Compound  Symmetry  System  Method  Remark  Result  observed
AgCrGeO₄  P6₂22, No. 180  -  PBE+U  -  largest atomic spin magnetic moment 2.930 Bohr magnetons  -
HgZnGaSb₂  P2/m, No. 10  at 4 GPa  PBE  -  length of lattice vector a 4.232 angstrom; cell length b 4.104 angstrom; unit-cell parameter c 7.259 angstrom; volumetric mass density 7.905 g/cm3; average nearest-neighbour interatomic distance 2.799 angstrom; minimum first-shell coordination distance d_min of Ga 2.947 angstrom  -
Ti3VO8  P-4m2  -  PET-OMat-S (machine-learned potential)  without LO-TO splitting  top zone-centre optical mode 613 cm^-1  -
PbSiGe₂  P3m1, No. 156  +1.5% biaxial strain in the (0001) plane  PBE  doubtful  Fermi velocity averaged over the Fermi surface 3.373 10⁵ m/s  -
CsCdI₂Br  Fmmm, No. 69  -  MACE-MPA-0 (machine-learned potential)  -  enthalpy of formation -1.16 eV per atom  -
Hf₃Zr₂N₅  Immm, No. 71  -  PBEsol  -  longest Hf–neighbour distance in the first coordination sphere 2.265 angstrom  -
ε-InSe  P-6m2  -2% biaxial strain in the (0001) plane  PBE+D3(BJ)  -  length of lattice vector a 3.944 angstrom; unit-cell parameter c 16.80 angstrom; volumetric mass density 5.688 g/cm3; average nearest-neighbour interatomic distance 2.637 angstrom; minimum first-shell coordination distance d_min of Se 2.637 angstrom; longest Se–neighbour distance in the first coordination sphere 2.638 angstrom  unstrained InSe (P-6m2): a = 4.005, c = 16.64 Å (X-ray diffraction); unstrained InSe (phase not stated): density = 5.55 g/cm³
WCrGe₂Si₂  Amm2, No. 38  +2% biaxial strain in the (100) plane, other dimensions held  LDA  doubtful  density of states N(E) averaged over approximately E_F ± 0.2 eV 0.197 states/eV per atom  -
delta-HfN  -  -  PBEsol  -  K_0 294 GPa  bulk modulus = 306 GPa (rock salt, from single-crystal elastic constants)
B2 RhAl  -  -  PBEsol  -  c44 115.8 GPa; Poisson's ratio (Voigt–Reuss–Hill average) 0.301; longitudinal acoustic velocity (polycrystalline average) 6.432 km s⁻¹; shear sound speed (polycrystalline) 3.434 km s⁻¹; Debye temperature from elastic constants 482.5 K  -
Al₃NPAs  P3m1, No. 156  +2% biaxial strain in the (0001) plane  LDA  -  V/N 17.7 Å³/atom  -
Cd₂TeSe  Cm, No. 8  -3% uniaxial strain along [010]  PBE  -  V/N 32.3 Å³/atom  -